Calculated properties

Within PBEsol, a (110)-oriented surface of thortveitite-type Sc<sub>2</sub>Si<sub>2</sub>O<sub>7</sub> (10.3 Å slab) is found to have an electron affinity (EA) of 3.1 eV. Within r2SCAN+rVV10, a sheet of r-BN [R3m] (2 layers) is found to have a calculated minimum direct energy gap of 5.185 eV. In the lab, BN (hexagonal (layered), P63/mmc) shows a smallest direct gap of 6.42 eV (film, 300 K, photocurrent excitation spectroscopy). Within r2SCAN, Ga<sub>Pb</sub> in cubic Rb<sub>2</sub>PbCl<sub>6</sub> [Fm-3m, cubic] (1 out of 4) is found to have a lattice constant a of 10.19 Å and a change in average atomic volume of -2.399 %. Within HSE06, As<sub>Te</sub> in trigonal Cd<sub>3</sub>Se<sub>2</sub>Te [P3m1, trigonal] (1 out of 4) (remark: doubtful) is found to have a total magnetization of the cell of 0.000 μB and a maximum local spin moment of 0.000 μB. tetragonal Ti<sub>2</sub>Pt<sub>2</sub>SiGe [P-4m2, tetragonal] was studied in HSE06, where its calculated largest eigenvalue gap in the neighborhood of the Fermi level equals 1.641 eV and its calculated HOMO-LUMO gap equals 1.641 eV. The (11-20) surface of MgSiN2 [P3m1] (7.7 Å film) was studied in r2SCAN (remark: doubtful: it includes the strain energy of another functional's geometry), where its E<sub>surf</sub> equals 1.1 J/m². Within PBEsol, a (010) surface slab of ordered Sn<sub>0.5</sub>Ge<sub>0.5</sub>O<sub>2</sub> (thickness ≈ 7 Å, indices referred to the ordered cell, S substituted for the outermost O) is found to have a work function φ of 5.6 eV. rhombohedral SnBiInTe<sub>4</sub> [R3m, rhombohedral] was studied in r2SCAN (remark: doubtful: it includes the strain energy of another functional's geometry), where its enthalpy of formation equals -0.3 eV/atom. A (100)-oriented surface of tetragonal InGa<sub>2</sub>P<sub>2</sub>Sb [I-4m2, tetragonal] (4.1 Å slab) was studied in PBEsol, where its ionisation energy equals 4.8 eV. A two-dimensional structure of hexagonal InGaSSe [P6<sub>3</sub>mc, hexagonal] (4-layer slab) was studied in HSE06@PBE, where its calculated minimum direct energy gap equals 1.545 eV. Within PBE, a (110)-oriented surface of tetragonal ordered Nb<sub>0.5</sub>Ta<sub>0.5</sub>C [P4/mmm, tetragonal] (8.9 Å slab) is found to have an E<sub>surf</sub> of 1.6 J/m². monoclinic HfMoN<sub>2</sub>O<sub>2</sub> [C2/m, monoclinic] was studied in r2SCAN, where its V/N equals 14 Å³ per atom.